DFT results

- ordered W0.25Mo0.75N (space group P-6m2), +1.5% equibiaxial strain in (0001): MACE-MPA-0 (machine-learned potential) elastic strain energy 11.07 meV atom⁻¹, average in-plane normal stress (+ tensile, − compressive) 11.38 GPa
- ordered W0.5Mo0.5 (space group Cmmm), +0.75% equibiaxial strain in (010): LAK (remark: doubtful) elastic strain energy 2.458 meV atom⁻¹
- zinc blende InP, (001) in-plane biaxial strain of +3%, no out-of-plane cell relaxation: CHGNet 0.3.0 (machine-learned potential) (remark: without LO-TO splitting) ω_max(Γ) 202 cm^-1; vs lab value: InP (F-43m): highest zone-centre phonon = 304 cm⁻¹ (at room temperature, by Raman scattering, on a single crystal)
- MoSTe (space group P63mc): PBE+D3(BJ) volume per atom 20.2 A^3/atom
- Li2FeCoO4 (space group I-4m2): AM05 (remark: doubtful: it includes the strain energy of another functional's geometry) total energy with respect to the C2/m structure 35.00 meV atom⁻¹
- rock-salt SnS (space group Fm-3m): r2SCAN meta-GGA (remark: doubtful: it includes the strain energy of another functional's geometry) total energy with respect to the Pnma structure 89.59 meV atom⁻¹
- beta-quartz SiO2, shear strain of +4.5% between the [11-20] and [1-100] directions: PET-OMAD-S (machine-learned potential) elastic strain energy 4.542 meV atom⁻¹, σ_shear 2.323 GPa
- TiSSe (space group P3m1), on the lattice of HfSSe: optB88-vdW Hill shear modulus 17.80 GPa, VRH-averaged elastic modulus E 40.72 GPa, stiffness matrix element C11 84.58 GPa, stiffness matrix element C12 12.36 GPa, stiffness matrix element C13 2.30 GPa